* InSbTe4 [C2/m]: SevenNet-l3i5 (machine-learned potential) (remark: without LO-TO splitting) ω_max(Γ) 136 cm⁻¹
* beta-GaN: r2SCAN+D3(BJ) (remark: doubtful: it includes the strain energy of another functional's geometry) energy relative to wurtzite 8.73 meV/atom
* wurtzite BP [P63mc], +2.25% biaxial strain in the (11-20) plane, other dimensions held: DD-r2SCANH computed E_gap 1.80 eV [observed: unstrained BP (F-43m): band gap 2.2 eV (powder, optical spectroscopy)]
* MgY2SiO6 [I4/m]: TASK computed E_gap 5.06 eV
* AgScTe2 [P-3m1]: HSE06 computed E_gap 0.91 eV
* Al5PBi2Sb2 [R3m], -0.8% biaxial strain in the (0001) plane: PET-OMat-S (machine-learned potential) average volume per atom 29.1 Å^3/atom
* CsY2TlSe4 [P-6m2], -0.5% uniaxial strain along [0001]: r2SCAN mean strain normal to the load axis 0.127 %
* TaCu3 [Pm-3m], on the lattice of VCu3: HSE12 (remark: without LO-TO splitting) ω_max(Γ) 166 cm⁻¹